crystal; symmetry; system; method; result; expt.
Hf2Sn; I4/mmm; (001) face, 9.6-Å-thick slab; vdW-DF-C09; electronic density of states near the Fermi level (within about 0.2 eV) 1.443 states/eV per atom; -
uranous silicate (USiO4); I4_1/a; -; DFT-PBEsol; formation energy per atom -2.95 eV atom⁻¹; USiO4 (I41/amd): formation enthalpy -1970 kJ/mol (powder, 298 K, oxide melt solution calorimetry)
InGa2Al3Sb6; Cm; In_Ga (q = 0) (site 2 of 2), 36-atom simulation cell; DD-PBE0; "calculated largest E_g near the Fermi energy 0.872 eV; calculated E_gap (HOMO-LUMO) 0.872 eV"; -
Pb2UCoO6; Fm-3m; -; PBEsol+U; atomic volume 13.6 Å³ per atom; -